DFT results

formula  space group  system  method  remark  result  observed
dhcp Ag  -  -  GGA-PBEsol  -  second-order elastic constant C13 81.94 GPa; second-order elastic constant C33 193.5 GPa; second-order elastic constant C44 30.06 GPa  -
CeHf3Si4  Pm  -  r²SCAN  -  lattice parameter along the a axis 5.366 Å; unit-cell parameter b 3.806 Å; c lattice constant 7.193 Å; ρ 8.909 g cm⁻³; average nearest-neighbor distance 2.613 Å; β (conventional cell) 91.21 degrees  -
Ti₂MoWSi₈  C222  -  MACE-MPA-0 (machine-learned potential)  -  cell volume per atom 14 Å³ per atom  -
LiScS₂  P3m1  using the LiGaS₂ cell parameters  GW (G0W0 from PBE)  -  calculated minimum vertical band gap 4.197 eV  -
delta-WN  P-6m2  -  AM05  -  D(E) averaged from about 0.2 eV below to about 0.2 eV above E_F 0.490 states/eV per atom; ⟨v_F⟩ 7.321 10⁵ m/s  -
21R-SiC  R3m  +6.75% [0001]/[11̄00] shear strain  GGA-PBEsol  -  direction-averaged hole mass m_h (harmonic mean) 0.569 m0; E_strained − E_unstrained 23.60 meV per atom; σ_shear 10.78 GPa  unstrained SiC (phase not stated): hole mass = 1 m_e (mean value)
Mg₄CdSnO₆  P3̄m1  -  PET-OMat-S (machine-learned potential)  -  second-order elastic constant C44 44.89 GPa  -
GaP  P6₃mc  using the InP cell parameters  r2SCAN+D3(BJ)  -  G_Hill 40.17 GPa; VRH Young's modulus 79.73 GPa; second-order elastic constant C11 82.43 GPa; second-order elastic constant C12 0.74 GPa; second-order elastic constant C13 -4.79 GPa  unstrained GaP (F-43m): shear modulus = 56.5 GPa; unstrained GaP (zincblende, F-43m): Young's modulus = 142.9 GPa (isotropic polycrystal average)
TaSTe  P-6m2  on the lattice of ReSTe  GGA-PBEsol  -  calculated band-gap energy 0.0 eV  -
B₆N₅P  Cm  -2.4% equibiaxial strain in (001)  GFN1-xTB (tight binding)  -  E_strained − E_unstrained 19.14 meV per atom; direction-averaged in-plane stress σ_ip (positive for tension) -19.39 GPa  -
Ge₅Sn  I4̄m2  ε = +1.5% along [001], all other strain components zero  GGA-PBE  -  D(E) averaged from about 0.2 eV below to about 0.2 eV above E_F 0.068 states/eV per atom; E_strained − E_unstrained 1.634 meV per atom; uniaxial stress (tension positive) 1.312 GPa  -
ZnO  F4̄3m  -  GGA-PBEsol  -  cell volume per atom 12 Å³ per atom  ZnO (P63mc): volume = 11.90 Å³/atom (298 K, diffraction)
4H-Si  P63/mmc  -  CHGNet 0.3.0 (machine-learned potential)  -  bulk modulus 75 GPa  Si (Fd-3m): bulk modulus = 99 GPa (experimental reference value)
BaCaTi2O6  Fm-3m  -1.5% biaxial strain in the (111) plane  optB88-vdW  doubtful: the result may have an error that comes from the set-up or the analysis  m_e* 0.55 m0  -
ZrTiS₄  P4/nbm  initial structure: P4/nbm  revPBE  -  calculated minimum vertical band gap 0.353 eV  -
Ag₈O₃S  P4̄2m  -  GGA-PBEsol  doubtful  c lattice constant 10.19 Å  -
InAlAs2  P3m1  -  PET-MAD-S 1.6 (machine-learned potential)  -  cell volume per atom 26 Å³ per atom  -
VMo3Te2S6  Pm  +0.8% uniaxial strain along [100]  r2SCAN+D3(BJ)  -  cell volume per atom 20 Å³ per atom  -
SnSi₄C₅  Imm2  -1% equibiaxial strain in (001)  DFT-LDA  -  direction-averaged hole mass m_h (harmonic mean) 0.582 m0  -
SnSb  P4/mmm  uniaxial [110] strain of +1.5%  PBE+D3(BJ)  -  cell volume per atom 28 Å³ per atom  unstrained SnSb (Fm-3m): volume = 28.79 Å³/atom (diffraction)
Pb₂LaNbO₆  Pmm2  uniaxial [001] strain of -3%  GGA-PBEsol  -  m_e* 0.40 m0  -
SnGe5Si10  P1  -2.4% uniaxial strain along [010]  GFN1-xTB (tight binding)  -  E_strained − E_unstrained 4.633 meV per atom; uniaxial stress (tension positive) -2.681 GPa  -
SnSe  -  sheet, +1% biaxial strain in its plane  HSE06@PBE  -  IP 4.5 eV  -
HfZrO4  P-4m2  -  LAK  -  calculated band-gap energy 5.0 eV  -